Calculated properties

WN (space group P63/mmc), -4.5% biaxial strain in the (0001) plane
functional: PET-OMat-S (machine-learned potential)
volume per atom: 9.6 Å^3/atom
measured: unstrained WN (P-6m2): volume = 10.23 Å³/atom (diffraction)

SrBaZr2O6 (space group P4/mmm)
functional: MACE-MPA-0+D3(BJ) (machine-learned potential)
volume per atom: 14.9 Å^3/atom

demicheleite-(Br) (BiSBr)
functional: PET-OMat-S+D3(BJ) (machine-learned potential)
volume per atom: 26.8 Å^3/atom
measured: volume = 26.00 Å³/atom (diffraction)

VOCl (space group Pmmn), +1.5% biaxial strain in the (001) plane
functional: rVV10
volume per atom: 16.7 Å^3/atom
measured: unstrained VOCl (Pmmn): volume = 16.44 Å³/atom (diffraction)

RbK2CrO3 (space group C2/m)
functional: PBE+U
volume per atom: 19.8 Å^3/atom

Ga6As2PSb3 (space group P31m)
functional: DFT (PBE)
volume per atom: 26.3 Å^3/atom

MnSe2 (space group Pa-3)
functional: r2SCAN meta-GGA
remark: doubtful
volume per atom: 22.4 Å^3/atom

LiTaO3 (space group R-3c), at 4 GPa
functional: r2SCAN meta-GGA
volume per atom: 10.4 Å^3/atom
measured: LiTaO3 (R3c) at ambient pressure: volume = 10.57 Å³/atom (293 K, diffraction)

ordered Mg0.5Zn0.5O (space group R-3m), -2% uniaxial strain along [1-100]
functional: PET-OMAD-S (machine-learned potential)
volume per atom: 9.5 Å^3/atom

NaHZnSiO4 (space group P2_12_12_1), +1.5% biaxial strain in the (100) plane
functional: DFT (PBEsol)
volume per atom: 11.8 Å^3/atom

AuCu2I3 (space group P3m1)
functional: PET-OMat-S (machine-learned potential)
volume per atom: 30.0 Å^3/atom

Pb3PtS8 (space group R-3m)
functional: PET-MAD-S 1.6 (machine-learned potential)
volume per atom: 25.2 Å^3/atom

ordered Hf0.5Ti0.5N (space group P-6m2)
functional: SevenNet-l3i5 (machine-learned potential)
volume per atom: 10.6 Å^3/atom

In7P6As (space group Imm2)
functional: GFN1-xTB (tight binding)
volume per atom: 26.8 Å^3/atom

Zr3Si3N8 (space group C2)
functional: MACE-MPA-0 (machine-learned potential)
volume per atom: 12.2 Å^3/atom

Si4CGe3 (space group Amm2)
functional: GFN1-xTB (tight binding)
volume per atom: 19.7 Å^3/atom